Q: What does HSE06@PBE give for the ordered Ge0.5Si0.5O2 (001) surface (P2_1, monoclinic) (21.1 Å thick layer)?
A: The computed minimum direct band gap is 4.804 eV.

When Al2O3 (α, R-3c) is measured, the band gap is 8.8 eV (direct).
Task: estimate the TPSS result for theta-Al2O3 (C2/m, monoclinic).
Answer: computed minimum direct band gap 4.709 eV

Task: estimate the hybrid DFT (HSE06) result for a (100)-oriented film of ordered AlP0.6As0.4 (around 8 Å thick, {110} surface in the parent cubic setting).
Answer: computed minimum direct band gap 2.076 eV

In experiments on bulk SiO2 (P42/mnm), the optical gap is 8.75 eV (single crystal, 290 K, optical absorption threshold).
Task: estimate the HSE06@PBE result for the α-cristobalite SiO2 (100) surface (P4_32_12, tetragonal) (7.5 Å thick layer).
Answer: computed minimum direct band gap 7.609 eV

Q: What does DFT (LDA) give for the Ga2AlP3 (11-20) surface (P3m1, trigonal) (7.7 Å thick layer)?
A: The computed minimum direct band gap is 1.444 eV.

Experimentally, bulk ZnS (2H, P63mc) has a band gap of 3.91 eV (2 K, gap at Gamma).
Task: estimate the HSE06@PBE result for the (11-20) surface of wurtzite ZnS (P63mc) (3.8 Å film).
Answer: computed minimum direct band gap 4.314 eV

Task: estimate the DFT (PBE) result for Li2HfN2 (P-3m1, trigonal).
Answer: computed minimum direct band gap 2.707 eV

When bulk FeAsS (P21/c) is measured, the band gap is 0.78 eV.
Q: What does DFT (r2SCAN) give for the arsenopyrite FeAsS (100) surface (15.6 Å thick layer) (remark: doubtful)?
A: The computed minimum direct band gap is 0.398 eV.

Q: What does PBE+D3 give for the (11-20) surface of K4ZnP2 (R-3m) (5.7 Å film)?
A: The computed minimum direct band gap is 0.558 eV.

In the lab, Li3Sb (Fm-3m) shows a smallest direct gap of 3.1 eV (film, optical).
Task: estimate the GLLB-SC result for Li3Sb (Fm-3m).
Answer: computed minimum direct band gap 3.468 eV

Q: What does DFT (PBE) give for Sb4SeTe5 (Cm)?
A: The computed minimum direct band gap is 0.267 eV.

Task: estimate the PBE+D3(BJ) result for a freestanding sheet of ordered InSe0.5S0.5 (R3m, rhombohedral) (N = 3 layers).
Answer: computed minimum direct band gap 0.967 eV

Task: estimate the DFT (PBEsol) result for the ordered InP0.4Sb0.6 (100) surface (Imm2, orthorhombic) (6.6 Å thick layer).
Answer: computed minimum direct band gap 0.447 eV

Task: estimate the DFT (PBE) result for the TiSnSe4 (110) surface (Imma, orthorhombic) (5.3 Å thick layer).
Answer: computed minimum direct band gap 0.634 eV

In the lab, bulk InGaZnO4 (R-3m) shows a band gap of 3.27 eV (powder, optical gap).
Q: What does HSE06+D3(BJ) give for the InGaZnO4 (11-20) surface (R3m, rhombohedral) (8.2 Å thick layer)?
A: The computed minimum direct band gap is 3.193 eV.

Q: What does hybrid DFT (HSE06) give for a freestanding sheet of GeSb2Te4 (R3m, rhombohedral) (1L)?
A: The computed minimum direct band gap is 0.729 eV.